Calculated properties

Within r2SCAN+D4, Mn3Al2Si3O12 (space group Ia-3d) is found to have an a-axis length of 11.580 Å. In experiments on it, a = 11.615 Å (261 K, diffraction). Within HSE06+D3, Al₂₀V₂La (space group Fd3̄m) is found to have an a-axis length of 14.267 Å. Measurements on it find a = 14.622 Å (diffraction). Within rev-vdW-DF2, β-Pt₃Nb is found to have an a-axis length of 4.906 Å, a unit cell dimension b of 5.577 Å, a cell parameter along the c axis of 9.350 Å and a ∠(a, c) of 100.69 deg. In the lab, Pt3Nb (P21/m) shows b = 5.537 Å (on the paper's own axes). berthierite (FeSb₂S₄) was studied in r2SCAN+D3 (remark: D3 may have made this false), where its a-axis length equals 11.431 Å, its unit cell dimension b equals 3.740 Å and its cell parameter along the c axis equals 14.073 Å. In the lab, it shows a = 11.423, b = 3.765, c = 14.174 Å (diffraction, on the paper's own axes). Within DFT-PBE, titanium(III) oxybromide (space group Pmmn) (remark: it relaxed far from the starting structure) is found to have an a-axis length of 3.395 Å, a unit cell dimension b of 4.092 Å and a cell parameter along the c axis of 9.041 Å. Experiment gives it a = 3.485 Å (short in-plane axis, on the paper's own axes). BiBa₆B₃S₁₂ (space group P2₁/c) was studied in SCAN, where its a-axis length equals 12.954 Å, its unit cell dimension b equals 21.213 Å, its cell parameter along the c axis equals 8.448 Å and its ∠(a, c) equals 101.68 deg. Within HSEsol, VMgLiO₄ (space group Cmcm) is found to have an a-axis length of 5.578 Å, a unit cell dimension b of 8.504 Å and a cell parameter along the c axis of 6.173 Å. Experiment gives it a = 5.628, b = 8.612, c = 6.238 Å (293 K, diffraction, on the paper's own axes). tin niobate (space group C2/c) was studied in AM05, where its a-axis length equals 17.175 Å, its unit cell dimension b equals 4.877 Å, its cell parameter along the c axis equals 5.592 Å and its ∠(a, c) equals 91.84 deg. In experiments on SnNb2O6 (C2/c), a = 17.12 Å (film, 20 nm, X-ray diffraction, on the paper's own axes). Bi₂Ba₃TeO₉ (space group P3̄c1) was studied in DFT-HSE06, where its a-axis length equals 6.196 Å and its cell parameter along the c axis equals 14.834 Å. In experiments on it, a = 6.183, c = 14.864 Å (diffraction). scheelite-type lead molybdenum oxide was studied in revPBE+D3 (remark: D3 may have made this false), where its a-axis length equals 5.471 Å and its cell parameter along the c axis equals 12.229 Å. As measured, it has a = 5.435, c = 12.11 Å (wulfenite). Within rev-vdW-DF2, NiAs-type SnPt (space group P6₃/mmc) is found to have an a-axis length of 4.156 Å and a cell parameter along the c axis of 5.491 Å. In the lab, it shows a = 4.111, c = 5.446 Å (niggliite). Within revPBE, hcp cobalt metal (space group P6₃/mmc) is found to have an a-axis length of 2.511 Å and a cell parameter along the c axis of 4.061 Å. Experimentally, it has a = 2.507, c = 4.069 Å (ε (hexagonal)). Within HSEsol, tetragonal CsAuBr3 perovskite (space group I4/mmm) is found to have an a-axis length of 7.726 Å and a cell parameter along the c axis of 11.402 Å. When it is measured, a = 7.787 Å (tetragonal distorted perovskite, single crystal, 298 K, single-crystal X-ray diffraction). Within optB86b-vdW, rhombohedral chromic bromide is found to have an a-axis length of 6.324 Å and a cell parameter along the c axis of 18.248 Å. In the lab, it shows a = 6.26, c = 18.2 Å (hexagonal cell). Within r2SCANh, calcium metagermanate perovskite (space group Pnma) is found to have an a-axis length of 5.265 Å, a unit cell dimension b of 7.425 Å and a cell parameter along the c axis of 5.245 Å. In experiments on it, a = 5.269, b = 7.445, c = 5.261 Å (diffraction, on the paper's own axes). gamma-caesium lead triiodide was studied in DFT-PBEsol, where its a-axis length equals 8.962 Å, its unit cell dimension b equals 12.372 Å and its cell parameter along the c axis equals 8.364 Å. When it is measured, a = 10.45, b = 4.796, c = 17.76 Å (295 K, diffraction, on the paper's own axes). Within DFT-PBEsol, CsCl-type thallium monoiodide (space group Pm3̄m) is found to have an a-axis length of 4.136 Å. As measured, it has a = 4.198 Å (CsCl type). Within revTPSS, FeB-type thorium monosilicide is found to have an a-axis length of 7.936 Å, a unit cell dimension b of 4.085 Å and a cell parameter along the c axis of 5.858 Å. Experiment gives it a = 7.88, b = 4.15, c = 5.89 Å (diffraction, on the paper's own axes). CdDyCsSe₃ (space group Cmcm) was studied in r2SCANh, where its a-axis length equals 4.267 Å, its unit cell dimension b equals 16.121 Å and its cell parameter along the c axis equals 11.136 Å. Experiment gives it a = 4.242, b = 15.827, c = 11.083 Å (153 K, diffraction, on the paper's own axes). tetragonal caesium superoxide was studied in r2SCAN+D4, where its a-axis length equals 4.389 Å and its cell parameter along the c axis equals 7.399 Å. Measurements on it find a = 6.293 Å (tetragonal). B2 RhSc (space group Pm3̄m) was studied in DFT-r2SCAN, where its a-axis length equals 3.211 Å. When it is measured, a = 3.206 Å (CsCl type). Cu₂CsI₃ (space group Cmcm) was studied in revTPSS, where its a-axis length equals 10.522 Å, its unit cell dimension b equals 13.610 Å and its cell parameter along the c axis equals 5.907 Å. Experimentally, it has a = 10.548, b = 13.172, c = 6.097 Å (diffraction, on the paper's own axes). hexagonal close-packed osmium was studied in optB86b-vdW, where its a-axis length equals 2.744 Å and its cell parameter along the c axis equals 4.331 Å. Measurements on it find a = 2.74, c = 4.32 Å (hcp, 298 K). Within LAK, cubic perovskite strontium metagermanate is found to have an a-axis length of 3.834 Å. calcium magnesium orthosilicate olivine was studied in r2SCAN+rVV10, where its a-axis length equals 11.040 Å, its unit cell dimension b equals 6.350 Å and its cell parameter along the c axis equals 4.804 Å. In the lab, CaMgSiO4 (Pnma) shows a = 11.11, b = 6.389, c = 4.828 Å (diffraction, on the paper's own axes). Within vdW-DF2, Pb₂V₂O₁₁Se₂ (space group P1̄) is found to have an a-axis length of 7.041 Å, a unit cell dimension b of 7.383 Å, a cell parameter along the c axis of 10.185 Å, an angle between the b and c axes of 97.04 deg, a ∠(a, c) of 92.64 deg and an interaxial angle gamma of 94.88 deg. Ba2GdInTe5 (space group Cmc21) was studied in DFT-r2SCAN, where its a-axis length equals 4.581 Å, its unit cell dimension b equals 20.519 Å and its cell parameter along the c axis equals 14.320 Å. Experimentally, it has a = 4.501 Å (153 K, X-ray diffraction, on the paper's own axes). fcc caesium was studied in BEEF-vdW, where its a-axis length equals 7.895 Å. Within AM05, potassium triniobate (space group Cmcm) is found to have an a-axis length of 3.793 Å, a unit cell dimension b of 21.502 Å and a cell parameter along the c axis of 8.983 Å. As measured, it has a = 3.799, b = 21.16, c = 8.903 Å (diffraction, on the paper's own axes). Within DFT-r2SCAN, hexagonal Mn₅Si₃ (space group P6₃/mcm) is found to have an a-axis length of 6.961 Å and a cell parameter along the c axis of 4.822 Å. When it is measured, a = 6.91, c = 4.81 Å (D8_8). Within PBE+D3, dineodymium tritelluride (space group Pnma) is found to have an a-axis length of 12.238 Å, a unit cell dimension b of 4.372 Å and a cell parameter along the c axis of 11.806 Å. When it is measured, a = 12.186, b = 4.387, c = 11.869 Å (153 K, diffraction, on the paper's own axes). Within revPBE, scandium trichloride (space group R3̄) (remark: it relaxed far from the starting structure) is found to have an a-axis length of 6.597 Å and a cell parameter along the c axis of 23.916 Å. In the lab, it shows a = 6.39, c = 17.82 Å (DO5).